Rb₂SnAs₂ (Ibam)
functional: r2SCAN+rVV10
calculated band gap: 1.19 eV

wurtzite ZnTe, -0.75% uniaxial strain along [11-20]
functional: DFT (PBEsol)
volume: 27.9 Å³ per atom
expt.: unstrained ZnTe (P63mc): volume 27.59 Å³/atom (diffraction)

MoZnInF₆ (P312)
functional: DFT (r2SCAN)
remark: without LO-TO splitting
highest zone-center phonon: 493 cm⁻¹

Y2GaC (R-3m)
functional: rMS-RPBEl
density of states within about 0.2 eV of the Fermi level: 0.794 states/eV per atom
mean Fermi velocity: 3.209 10⁵ m/s

CoAgSn₄ (P4/mmm)
functional: DFT (PBEsol)
volume: 21.9 Å³ per atom

β-cristobalite SiO₂ (I4̄2d), +1.5% biaxial strain in the (100) plane
functional: DFT (PBEsol)
energy relative to the unstrained cell: 1.810 meV/atom
mean in-plane stress, positive in tension: 1.392 GPa

TiRh₂Al₃ (P4/mmm), +1.5% biaxial strain in the (001) plane
functional: HISS
remark: without LO-TO splitting
highest zone-center phonon: 414 cm⁻¹

Li₃PSe₄ (P4̄3m)
functional: DFT (r2SCAN)
volume: 30.5 Å³ per atom

TaTiC (Pmmn)
functional: PET-MAD-S 1.6 (machine-learned potential)
volume: 13.4 Å³ per atom

Na₂AcYS₄ (P2/m), at 3 GPa
functional: M06-SX
calculated band gap: 3.51 eV

half-Heusler TiPtGe (F4̄3m), -0.75% uniaxial strain along [110]
functional: DFT (r2SCAN)
lowest optical phonon at the zone centre (negative if imaginary): 197.1 cm⁻¹
mean electronic relative permittivity: 17.42
long-wavelength refractive index (mean over directions): 4.173

SrBi₂HfO₆ (R3), at 3 GPa
functional: SevenNet-l3i5 (machine-learned potential)
remark: without LO-TO splitting
highest zone-center phonon: 612 cm⁻¹

NbPt₂ (Immm)
functional: HSEsol
volume: 15.3 Å³ per atom
expt.: volume 15.60 Å³/atom (diffraction)

ordered Sn₀.₂₅Si₀.₂₅Ge₀.₅ (P3m1), +3% uniaxial strain along [1-100]
functional: DFT (PBEsol)
energy relative to the unstrained cell: 7.026 meV/atom
uniaxial stress, positive in tension: 2.933 GPa

B₂NP (P4̄m2), -1% uniaxial strain along [001]
functional: r2SCAN+D4
volume: 8.6 Å³ per atom

Cu₂HgGeTe₂SSe (Cm)
functional: DFT (PBEsol)
density of states within about 0.4 eV of the Fermi level: 0.176 states/eV per atom
highest zone-centre vibration of the computed cell: 308.7 cm⁻¹
energy of mixing from Cu2HgGeS3Se and Cu2HgGeTe3Se in the Cm structure: 24.15 meV/atom

W₃TiC₄ (Pmm2)
functional: DFT (LDA)
density of states within about 0.2 eV of the Fermi level: 0.576 states/eV per atom

Hf2TiSb (P4/mmm)
functional: hybrid DFT (HSE06)
magnetic moment: 0.41 μB per atom

ZrGaAl₂ (I4/mmm)
functional: PET-OMat-S (machine-learned potential)
bulk modulus: 104 GPa

Mo2ZrCN2 (I4/mmm)
functional: hybrid DFT (HSE06)
density of states within about 0.4 eV of the Fermi level: 0.297 states/eV per atom

TiIr4Pt (F-43m)
functional: SevenNet-l3i5 (machine-learned potential)
volume: 16.2 Å³ per atom

Na2SiSO6 (R3)
functional: DFT (r2SCAN)
electron effective mass: 0.63 electron masses

Y₂AgO₂ (I4/mmm)
functional: DFT (LDA)
formation energy: -2.73 eV per atom

ZnSiO₃ (R3̄c)
functional: DFT (r2SCAN)
electron effective mass: 0.34 electron masses

SNF (P-421c), at 4 GPa
functional: DD-r2SCANH
calculated smallest direct gap: 6.546 eV

CaSnN₂ (I4̄2d)
functional: mBJ
hole mass (harmonic mean over directions): 1.706 m_e

antiperovskite Ca3SnO (Pm-3m), +0.75% biaxial strain in the (110) plane
functional: DFT (r2SCAN)
remark: without LO-TO splitting
highest zone-center phonon: 294 cm⁻¹

CrS (P63/mmc)
functional: DFT (r2SCAN)
remark: not the ground state
density: 4.190 g/cm³
mean distance to the nearest neighbour: 2.554 Å
lattice constant a: 3.574 Å
lattice constant c: 6.023 Å
mean distance from the S site to its 6 nearest neighbours: 2.554 Å
expt.: density 4.85 g/cm³ (hexagonal), a = 3.46, c = 5.76 Å (NiAs type, composition may deviate from nominal)

Zr₂MoAu (Fm3̄m)
functional: DFT (PBEsol)
density of states within about 0.2 eV of the Fermi level: 0.778 states/eV per atom
mean Fermi velocity: 4.258 10⁵ m/s

Hg2SeTe (P3m1)
functional: DFT (r2SCAN)
formation energy: -0.21 eV per atom

ScHfZnGa (P4mm)
functional: rev-vdW-DF2
calculated band gap: 0.00 eV

YCuZn4 (R3m)
functional: DFT (PBEsol)
formation energy: -0.17 eV per atom